formula, space group, system, experiment, method, volume [Å^3/atom]
Bi₄LiPt₃Sr₂, P-4m2, -, -, HSEsol, 24.9
Al₂Co₃W₃, R32, -, -, hybrid DFT (HSE06), 13.2
ordered Mg₀.₂₅Cd₀.₇₅S₀.₅Se₀.₅, R3m, -, -, PET-OMat-S (machine-learned potential), 27.2
Al₄CuNiCo₂, Pmm2, -, -, DFT (r2SCAN), 11.8
Cd2Cu2PAs, P-6m2, -, -, rSCAN, 17.7
kyanite (Al₂SiO₅), -, +1% biaxial strain in the (001) plane, unstrained Al2SiO5 (P-1): volume 9.14 Å³/atom (diffraction), DFT (r2SCAN), 9.3
Al₇Ti, Fm-3m, +1% biaxial strain in the (001) plane, -, PET-OMat-S (machine-learned potential), 16.4
Pt₃Ti₂S₄Se₆, P3m1, at 4 GPa, -, rev-vdW-DF2, 19.0